Volume: calculated and measured

Ag3AuSe2 (I4132): calculated: r²SCAN+rVV10 20.49 Å³/atom; HSE06 hybrid DFT 21.44 Å³/atom; r2SCAN meta-GGA 21.06 Å³/atom | expt.: 20.62 Å³/atom (diffraction)
C8H8F4I2N2 (P21/c): calculated: r²SCAN+rVV10 12.66 Å³/atom | expt.: 13.28 Å³/atom (90 K, diffraction)
BaCe2ZnS5 (I4/mcm): calculated: r2SCAN meta-GGA 23.82 Å³/atom | expt.: 23.74 Å³/atom (diffraction)
AlMoO(PO4)2 (P4/ncc): calculated: r²SCAN+U 13.01 Å³/atom | expt.: 12.96 Å³/atom (diffraction)
V2Ga5 (P4/mbm): calculated: r²SCAN+rVV10 15.28 Å³/atom; revTPSS 14.82 Å³/atom; r2SCAN meta-GGA 15.45 Å³/atom; GGA-PBE 15.47 Å³/atom | expt.: 15.47 Å³/atom (diffraction)
C4H17N8O4PS2 (P-1): calculated: r²SCAN+rVV10 9.16 Å³/atom | expt.: 9.70 Å³/atom (295 K, diffraction)
Zn3Ta2O8 (C2/c): calculated: r²SCAN+rVV10 12.1 Å³/atom; HSE06 hybrid DFT 12.37 Å³/atom; the RPA on the volume (on r²SCAN's orbitals) 12.3 Å³/atom; GGA-PBEsol 12.22 Å³/atom; r2SCAN meta-GGA 12.24 Å³/atom; r²SCANh 11.14 Å³/atom; r²SCAN0 12.1 Å³/atom | expt.: 12.26 Å³/atom (diffraction)
Er2Te4SO14 (P-1): calculated: r2SCAN meta-GGA 14.18 Å³/atom | expt.: 14.03 Å³/atom (100 K, diffraction)
La3GaI3 (I4132): calculated: r²SCAN+rVV10 36.67 Å³/atom | expt.: 36.29 Å³/atom (293 K, diffraction)
Tl2S5 (P212121): calculated: r²SCAN+rVV10 25.69 Å³/atom | expt.: 25.97 Å³/atom (diffraction)
C10H7ClN4 (P-1): calculated: r²SCAN+rVV10 10.06 Å³/atom | expt.: 11.31 Å³/atom (293 K, diffraction); 10.65 Å³/atom (293 K, diffraction)
C5H7N5O6 (P-1): calculated: r²SCAN+rVV10 8.69 Å³/atom | expt.: 9.41 Å³/atom (294 K, diffraction)
C6H9BF3NO (P21/c): calculated: rVV10 8.894 Å³/atom; vdW-DF-C09 8.392 Å³/atom; r²SCAN+D3(BJ) 8.78 Å³/atom; HSE06+D3(BJ) 9.152 Å³/atom; SevenNet-l3i5+D3(BJ) (machine-learned potential) 8.848 Å³/atom | expt.: 9.22 Å³/atom (98 K, diffraction)
CsNb4Br11 (Pmma): calculated: r²SCAN+rVV10 27.09 Å³/atom | expt.: 27.29 Å³/atom (diffraction)
C6H14ClNO (P21): calculated: r²SCAN+rVV10 8.45 Å³/atom | expt.: 9.12 Å³/atom (293 K, diffraction)
KIO2F2 (Pca21): calculated: SevenNet-l3i5 (machine-learned potential) 18.53 Å³/atom; r2SCAN meta-GGA 17.47 Å³/atom; GGA-PBEsol 17.29 Å³/atom; r²SCAN+rVV10 16.7 Å³/atom; HSE06 hybrid DFT 18.29 Å³/atom; r²SCAN+D4 17.12 Å³/atom; PBE0 18.29 Å³/atom | expt.: 17.53 Å³/atom (diffraction)